Computed values

compound; symmetry; case; lab value; theory; V/N [A^3/atom]
Rb2PbCdI6; P4/mmm; -; -; DFT (PBEsol); 44.8
CoAg; P63/mmc; -; -; EAM (force field); 14.3
InGaP2; R-3m; -; -; PET-OMAD-S (machine-learned potential); 18.3
In2Ga2As3Sb; R3m; -; -; GFN1-xTB (tight binding); 26.6
Mg3Zn2O5; R-3m; +1.5% strain applied along the [0001] axis; -; rigid-ion Morse (force field); 9.4
Ti3MoAl8; Imm2; +1.5% equibiaxial strain in (001); -; EAM (force field); 17.3
Ba2HfTiSe6; Pmm2; -; -; PET-MAD-S 1.6 (machine-learned potential); 27.3
CdHgZnTe3; P3m1; -3.6% equibiaxial strain in (0001); -; PET-MAD-S 1.6 (machine-learned potential); 31.5
TaV3O8; Cmmm; -1.6% equibiaxial strain in (100); -; PET-OMat-S (machine-learned potential); 10.6
LaNi2Ge2; I4/mmm; -; -; r2SCAN meta-GGA; 17.3
rock-salt MgS; -; -; volume = 17.61 Å³/atom (diffraction); DFT (PBE); 17.9
NbSi4C5; P3m1; -; -; GFN1-xTB (tight binding); 11.8
Sc3InN4; R-3m; -4.5% strain applied along the [0001] axis; -; DFT (PBEsol); 11.2
V3PtSi4; Pm; -; -; DFT (PBEsol); 13.2
CuAu-ordered GaAlAs2; -; +1.5% strain applied along the [100] axis; -; GFN1-xTB (tight binding); 22.9
CaCdF4; R-3m; +2.25% equibiaxial strain in (10-10); -; DFT (PBE); 14.2
alpha-Sr3P2O8; R-3m; +2% strain applied along the [11-20] axis; unstrained Sr3P2O8 (R-3m): volume = 12.76 Å³/atom (300 K, diffraction); MACE-MPA-0+D3(BJ) (machine-learned potential); 13.0
TiNiGeSi; Pmn21; -; -; DFT (PBEsol); 13.4
MgZrO3; P4mm; -; -; r2SCAN meta-GGA; 14.2
wurtzite SiGe; P63mc; -2% strain applied along the [1-100] axis; -; r2SCAN meta-GGA; 21.0
Ga4Te3S; P3m1; -; -; PBE+D3; 28.8
ZrS2; P21/c; -1.2% equibiaxial strain in (001); -; MACE-MPA-0+D3(BJ) (machine-learned potential); 19.1
InAl; R-3m; -; -; DFT (PBE); 22.3
TaNbC2; P-6m2; -; -; PET-MAD-S 1.6 (machine-learned potential); 11.6
TaCo2Al; P4/mmm; -; -; DFT (PBE); 12.9
α-GeTe; -; +0.8% equibiaxial strain in (0001); unstrained GeTe (Fm-3m): volume = 26.81 Å³/atom (diffraction); DFT (PBEsol); 26.5
Li4SnCO6; C2; external pressure of 16 GPa; -; PET-MAD-S 1.6 (machine-learned potential); 8.9
SnGe2Se3; P3m1; -; -; DFT-LDA; 22.8
HfTi3Si4; Pm; -; -; DFT-LDA; 14.8
TlAlPAs; Pmm2; -; -; DFT-LDA; 24.3
NbPCl; P-6m2; external pressure of 3 GPa; -; vdW-DF-C09; 17.8
AlIn3NSb3; R3m; -; -; DFT-LDA; 26.4